First-principles data

| Crystal | Space group | System | Functional | Result | measured |
|---|---|---|---|---|---|
| Ba4Mg3Cu | P4/mmm, #123 | - | r2SCAN+SOC | density of states N(E) averaged over approximately E_F ± 0.2 eV 0.958 states/eV per atom | - |
| Hf6InBi | Pm-3, #200 | on the lattice of Ti6InBi | r2SCAN+rVV10 | density of states N(E) averaged over approximately E_F ± 0.2 eV 0.963 states/eV per atom | - |
| NiAs-type IrSn | P6_3/mmc, #194 | at 6 GPa | r²SCAN | density of states N(E) averaged over approximately E_F ± 0.2 eV 0.356 states/eV per atom; avg. Fermi velocity v_F 8.519 10⁵ m/s | - |
| BaIn4Bi2 | C2/m, #12 | - | r²SCAN | density of states N(E) averaged over approximately E_F ± 0.2 eV 0.501 states/eV per atom | - |
| Ca3LaSe4 | Cmmm, #65 | on the lattice of Sr3LaSe4 | HSE | density of states N(E) averaged over approximately E_F ± 0.2 eV 0.260 states/eV per atom | - |
| Pd3Co | P6_3/mmc, #194 | +1.5% biaxial strain in the (0001) plane, other dimensions held | mBEEF | density of states N(E) averaged over approximately E_F ± 0.2 eV 1.140 states/eV per atom; spin polarization P close to the Fermi level -77.17 %; maximum site-projected spin moment 2.290 Bohr magnetons | unstrained Pd3Co (alloy, Fm-3m): ordered moment 2 μB (for Co, neutron diffuse scattering) |
| LiMgPtBi | F-43m, #216 | on the lattice of LiMgPtSb | r²SCAN | density of states N(E) averaged over approximately E_F ± 0.2 eV 0.128 states/eV per atom; G_VRH 27.92 GPa; polycrystalline Young's modulus (Hill) 77.54 GPa; C11 133.3 GPa; C12 107.8 GPa; C44 46.81 GPa | - |
| rocksalt gallium telluride | Fm-3m, #225 | +0.5% uniaxial strain along [110] | r²SCAN | density of states N(E) averaged over approximately E_F ± 0.2 eV 0.394 states/eV per atom; avg. Fermi velocity v_F 11.43 10⁵ m/s; strain-induced change in total energy 0.076 meV atom⁻¹; σ (uniaxial, tension positive) 0.262 GPa | - |